Simulation summary

DFT (r2SCAN) predicts that TiHf2N3 (Immm) has an atomic volume of 11.0 Å3/atom. TM predicts that Sr4Sb2O (I4mm) (-1.2% biaxial strain parallel to (001)) (remark: doubtful) has an energy relative to the unstrained structure of 2.876 meV atom⁻¹ and an average of the two in-plane principal stresses (tension taken as positive) of -1.209 GPa. MEAM (force field) predicts that 27R-silicon carbide (uniaxial strain ε = +3% along [1-100]) has a minimum optical phonon frequency ω_min at the Γ point (imaginary modes negative) of 74.58 cm-1. vdW-DF3-opt2 predicts that NiMoTiHf (P4mm) (remark: doubtful) has a mean Fermi speed of 3.114 10⁵ m/s. LDA+SOC predicts that gamma′-Ni3Al (Pm-3m) (+1% uniaxial strain along [001]) has a density of states within about 0.2 eV of the Fermi energy of 1.051 states/eV per atom, a maximum site-projected spin moment of 0.195 Bohr magnetons and a largest single-atom μ_orb (magnitude) of 0.012 Bohr magnetons. As measured, unstrained Ni3Al (cubic Cu3Au type (L1_2), Pm-3m) has an ordered moment of 0.075 μB (for Ni, magnetisation). PET-OMat-S+D3(BJ) (machine-learned potential) predicts that Sn2TeSe4S2 (C2) has a bulk elastic modulus of 33 GPa. BEEF-vdW predicts that GaRbTe2 (I4/mcm) has a minimum optical phonon frequency ω_min at the Γ point (imaginary modes negative) of 40.81 cm-1. PET-MAD-S 1.6 (machine-learned potential) gives CuGaO2 (C2/m) an orientation-averaged phonon thermal conductivity at 300 K of 31.92 W/(m K) and an isotropic average of the lattice thermal conductivity tensor at 300 K in the absence of isotopic disorder of 32.56 W/(m K). DFT-PBEsol gives Al3Ga2InAs6 (P3m1) an atomic volume of 23.7 Å3/atom. DFT (r2SCAN) gives BiLi2IO6 (Fm-3m) (remark: doubtful: two programs disagree under PBEsol) a calculated smallest valence-to-conduction band gap at the same k-point of 2.537 eV. DFT (LDA) gives K3RbCl4 (Cmmm) a calculated VBM–CBM gap of 4.65 eV. M06-SX gives ordered Ga0.2Sc0.8N (Imm2) a calculated VBM–CBM gap of 3.84 eV. WC gives ZnAgCdPt (P4mm) a density of states within about 0.2 eV of the Fermi energy of 0.317 states/eV per atom. PET-OMAD-S (machine-learned potential) predicts that In2RhLi (Fm-3m) (remark: without LO-TO splitting) has a highest phonon wavenumber at q = 0 (without LO–TO splitting) of 335 cm-1. DFT-PBEsol predicts that Pt2LaSrP2 (P-3m1) has a formation energy of -1.28 eV atom⁻¹. DFT (LDA) predicts that ordered TiPtAuIn0.5Al0.5 (P-4m2) (lattice fixed to that of Ti2Pt2Cu2InAl) has a density of states within about 0.2 eV of the Fermi energy of 0.587 states/eV per atom. r2SCAN+D3(BJ) predicts that InLa2Si2 (Immm) has an atomic volume of 24.9 Å3/atom. DFT (LDA) gives ordered CdGe0.5Si0.5P2 (I-4) a hole effective mass (harmonic mean over directions) of 0.218 mₑ. PET-MAD-S 1.6 (machine-learned potential) predicts that rutile-type ZrO2 (P42/mnm) has an atomic volume of 12.9 Å3/atom. When ZrO2 (P21/c) is measured, the volume is 11.74 Å³/atom (diffraction). DFT-PBEsol predicts that Ca4NPTe (Cmcm) has a bulk elastic modulus of 56 GPa. SevenNet-0 (machine-learned potential) gives Sc4NO3 (Pm-3m) a polycrystalline longitudinal sound velocity of 7.902 km/s, a polycrystalline shear wave velocity of 3.929 km/s and a Θ_D (elastic) of 585.0 K. r2SCAN+rVV10 predicts that Sc3O (P6_322) has a formation energy of -1.61 eV atom⁻¹. WC gives ordered Ba0.5Sr1.5MgAs1.5P0.5 (Cm) a calculated VBM–CBM gap of 0.95 eV. LAK gives CuV (Cmmm) a density of states within about 0.2 eV of the Fermi energy of 0.996 states/eV per atom and a mean Fermi speed of 2.932 10⁵ m/s.